* monoclinic MgP2TiS6 in C2, nanosheet, 1L: PBE+D3(BJ) (remark: not the ground state) enthalpy of formation -0.74 eV atom⁻¹
* Hg4STe3 in Pmm2, neutral H interstitial, 32-atom cell: PBEsol calculated energy separation between the highest filled and lowest empty states 0.000 eV
* IrPdGe in P4/nmm, neutral Ir vacancy, 24-atom cell, from the pure elements: MACE-MPA-0 (machine-learned potential) formation enthalpy 0.10 eV
* rhombohedral Ga4PAs3 in R3m, Ge(Ga) (site 4 of 4), -0.5% biaxial strain in the (0001) plane (cubic {111}), 1 in 16 substituted: PBE unit-cell edge length a 4.001 Å, unit-cell edge length c 39.67 Å, average distance from the impurity site to the 4 nearest atoms 2.474 Å, ΔV_atom/V_atom 0.590 %
* β-Si3N4, (0001)-oriented surface, 7.3 Å thick film: PBEsol mean nearest-neighbour distance 1.680 Å, z_max − z_min of the slab's atomic positions 6.392 Å, shortest interatomic contact 1.607 Å
* rhombohedral BaZrO2 in R3m, (11-20)-oriented surface, 5.6 Å thick film: RPBE electron affinity χ 1.89 eV
* rhombohedral NbBSi2 in R3m, (11-20)-oriented surface, 7.8 Å thick film: PBE (remark: doubtful: it includes the strain energy of another functional's geometry) specific surface energy 1.52 J m⁻²
* rhombohedral MnO in R-3m, neutral v(Mn), 32-atom supercell at +4.5% (0001) epitaxial strain: PBE total magnetic moment per cell 3 μ_B, maximum local spin moment 3.973 μ_B
* zinc-blende ZnS: LDA calculated largest gap near E_F 2.061 eV, calculated energy separation between the highest filled and lowest empty states 2.061 eV; vs experiment: band gap 3.68 eV (zinc blende, direct, bulk)
* tetragonal Al3As2Sb in I-4m2: SevenNet-l3i5 (machine-learned potential) cell volume per atom 26.0 A^3/atom
* W2MoS4Se2, nanosheet: PBE (remark: doubtful) ionization energy 5.81 eV
* rhombohedral BiSbSe3 in R3m, nanosheet, 2-layer-thick film: HSE06+D3(BJ) (remark: doubtful) ionization energy 5.74 eV
* orthorhombic TiNbSi2 in Immm, (100)-oriented surface, 5.4 Å thick film: PET-MAD-S 1.6 (machine-learned potential) specific surface energy 1.96 J m⁻²
* FeNiB2 in Pmc21, (010) surface, 11.7 Å film: PET-OMAD-S (machine-learned potential) specific surface energy 2.88 J m⁻²
* rhombohedral MgZnO2 in R-3m, Cu(Mg), -1.6% biaxial strain in the (0001) plane (cubic {111}), 1 in 7 substituted: PBE total magnetic moment per cell 0.998 μ_B, maximum local spin moment 0.565 μ_B
* ZrO2 in Pca21, (100) surface, 5.2 Å film: PBE electron affinity χ 3.44 eV; vs experiment: ZrO2 (phase not stated): electron affinity 2.5 eV
* orthorhombic GaAlAs2 in Pmn2_1, Zn(Ga), site fraction 1/8: PBE unit-cell edge length a 4.063 Å, lattice parameter b 8.125 Å, unit-cell edge length c 5.750 Å, average distance from the impurity site to the 4 nearest atoms 2.469 Å, ΔV_atom/V_atom -0.259 %
* orthorhombic Ti2SiGe in Pmmm: PBE (remark: doubtful: it includes the strain energy of another functional's geometry) enthalpy of formation -0.47 eV atom⁻¹
* rhombohedral InAlPBi in R3m, (11-20)-oriented surface, 8.6 Å thick film: PBEsol mean nearest-neighbour distance 2.493 Å, z_max − z_min of the slab's atomic positions 7.566 Å, shortest interatomic contact 2.328 Å
* hexagonal PtAg in P-6m2, (11-20)-oriented surface, 8.4 Å thick film: EAM (force field) specific surface energy 1.80 J m⁻²
* monoclinic TaNbO5 in P2_1/m, (010)-oriented surface, 3.8 Å thick film: CHGNet 0.3.0+D3(BJ) (machine-learned potential) specific surface energy 0.61 J m⁻²
* orthorhombic SrPbSiGeO6 in Pmmm: revTPSS (remark: doubtful: it includes the strain energy of another functional's geometry) enthalpy of formation -2.14 eV atom⁻¹
* Mo2ReS3Se3 in Cm, sheet, 2 layers: PBE+D3(BJ) energy of cleavage 0.62 J m⁻²
* 2H-GaS, nanosheet, 4-layer-thick film: HSE06 ionization energy 6.26 eV; vs experiment: GaS (P63/mmc): ionisation energy 6.5 eV (ultraviolet photoemission in ultrahigh vacuum)